Simulation summary

HSE06 gives orthorhombic lithium tetraselenophosphate [Pmn2<sub>1</sub>, orthorhombic] (-2.4% biaxial strain parallel to (010), zero out-of-plane strain) a theoretical band gap of 2.9 eV.

PBEsol gives monoclinic zinc orthovanadate [C2/m, monoclinic] a formation energy of -1.9 eV/atom.

PBEsol gives NaMnO2 [P2/c] (+0.75% uniaxial strain along [001]) a largest spin moment on one atom of 3.435 μB, an energy relative to the unstrained cell of 0.138 meV/atom and a uniaxial stress, positive in tension of 0.772 GPa. Measurements on unstrained NaMnO2 (C2/m) find an ordered moment of 2.92 μB (for Mn, neutron powder diffraction).

vdW-DF3-opt2 gives tetragonal carbon diselenide [P4<sub>2</sub>/mnm, tetragonal] (remark: doubtful) a hole mass (harmonic mean over directions) of 1.061 m_e.

PBEsol+U predicts that hexagonal hafnium aluminum oxide (Hf<sub>2</sub>AlO) [P6<sub>3</sub>/mmc, hexagonal] has a density of states within about 0.2 eV of the Fermi level of 0.550 states/eV per atom.

r²SCAN gives trigonal magnesium hafnium nitride (MgHfN<sub>2</sub>) [P3m1, trigonal] a shear modulus (Hill average) of 75.95 GPa, a Young's modulus (Hill average) of 200.2 GPa, an elastic constant C11 of 357.3 GPa, an elastic constant C12 of 130.9 GPa and an elastic constant C13 of 74.54 GPa.

LAK predicts that BaIrPtSe6 [P312] has a density of states within about 0.2 eV of the Fermi level of 0.777 states/eV per atom.

PBEsol gives rhombohedral Hf-Mn-Ru compound Hf<sub>2</sub>Mn<sub>3</sub>Ru [R-3m, rhombohedral] a formation energy of -0.3 eV/atom.

PBEsol predicts that Cr3WTi2C6 [C2/m] (-3% uniaxial strain along [010]) has a net magnetic moment of 0.2 μB/atom.

Stillinger-Weber (force field) gives trigonal ordered Zn<sub>0.5</sub>Hg<sub>0.5</sub>Se<sub>0.25</sub>Te<sub>0.75</sub> [P3m1, trigonal] a volume of 30 Å³/atom.

HSE06 predicts that rhombohedral BaMgSeSO<sub>8</sub> [R3, rhombohedral] (at p = 2.5 GPa) has a theoretical band gap of 6.6 eV.

PET-OMat-S (machine-learned potential) predicts that monoclinic calcium nitride (CaN<sub>6</sub>) [P2<sub>1</sub>/m, monoclinic] has a volume of 14 Å³/atom.

PBEsol gives A15 Ta3Au [Pm-3n] (-1% biaxial strain in the (111) plane) a density of states within about 0.2 eV of the Fermi level of 1.431 states/eV per atom, an energy relative to the unstrained cell of 1.939 meV/atom and a mean in-plane stress, positive in tension of -2.020 GPa.

PBEsol predicts that hexagonal CaGaAsO [P6<sub>3</sub>mc, hexagonal] (remark: without LO-TO splitting) has a highest zone-center phonon frequency of 618 cm-1.

HSE12s predicts that tetragonal LiCuHgSiS<sub>4</sub> [I-4, tetragonal] has a theoretical smallest direct gap of 2.435 eV and a hole mass (harmonic mean over directions) of 2.090 m_e.

r²SCAN predicts that monoclinic lead magnesium tungstate [P2<sub>1</sub>/c, monoclinic] has a mean distance from the Pb site to its 8 nearest neighbours of 2.722 Å.

PBEsol predicts that monoclinic CuWO<sub>3</sub>F<sub>2</sub> [P2<sub>1</sub>/m, monoclinic] (at p = 16 GPa) has a volume of 11 Å³/atom.

MS-PBEl predicts that cubic carbon ditelluride [Pa-3, cubic] (remark: doubtful: it includes the strain energy of another functional's geometry) has an energy relative to the Ibam structure of 282.8 meV/atom.

HSE06 gives RhPdIn2 [Pm-3m] a density of states within about 0.4 eV of the Fermi level of 0.401 states/eV per atom.

TASK predicts that C2H7ClN4O5 [P21/c] (at 6 GPa) has a theoretical band gap of 5.9 eV.

r²SCAN gives monoclinic Ti<sub>6</sub>CSe<sub>2</sub> [C2/m, monoclinic] ((001) plane strained biaxially by -1.2%) a theoretical band gap of 0.0 eV.

PBEsol predicts that monoclinic silver hafnium bromide (Ag<sub>3</sub>HfBr<sub>7</sub>) [Cm, monoclinic] (remark: doubtful) has a mean electron effective mass of 0.38 m_e.

HSE06 gives tetragonal sodium nickel oxide (Na<sub>3</sub>NiO<sub>2</sub>) [P4<sub>2</sub>/mnm, tetragonal] (magnetic ordering: ferromagnetic) a largest spin moment on one atom of 0.933 μB.

HSE06 gives monoclinic NbWTi₄Si₂C₈ [Pm] a theoretical band gap of 0.0 eV.

SevenNet-l3i5 (machine-learned potential) gives tetragonal lithium ruthenium oxide (Li<sub>4</sub>RuO<sub>4</sub>) [I4/m, tetragonal] a volume of 11 Å³/atom.

MACE-MPA-0 (machine-learned potential) gives trigonal Pu<sub>2</sub>O<sub>2</sub>Te [P-3m1, trigonal] a volume of 20 Å³/atom.

rev-vdW-DF2 gives InGaAlSe3 [Cm] a mean electron effective mass of 0.27 m_e.

HSE06 gives monoclinic strontium peroxide [C2/c, monoclinic] ([010]–[001] shear strain: +2.25%) (remark: doubtful: the differences between the cells may be largely numerical noise or rounding) a hole mass (harmonic mean over directions) of 1.608 m_e.

PBEsol+D3(BJ) predicts that triclinic C<sub>22</sub>H<sub>32</sub>O<sub>4</sub> [P-1, triclinic] (remark: doubtful: it includes the strain energy of another functional's geometry) has a formation energy of -0.2 eV/atom.

MACE-MPA-0 (machine-learned potential) predicts that CaGa2GeO6 [R-3] has a bulk modulus of 106 GPa.

PBEsol predicts that FrCsAu6Se4 [C2/m] (+1.6% biaxial strain in the (010) plane) has a volume of 31 Å³/atom.

SCAN+rVV10 gives monoclinic ordered Sn<sub>1.5</sub>SiGe<sub>0.5</sub>N<sub>4</sub> [Cm, monoclinic] (at p = 10 GPa) a mean electron effective mass of 0.31 m_e.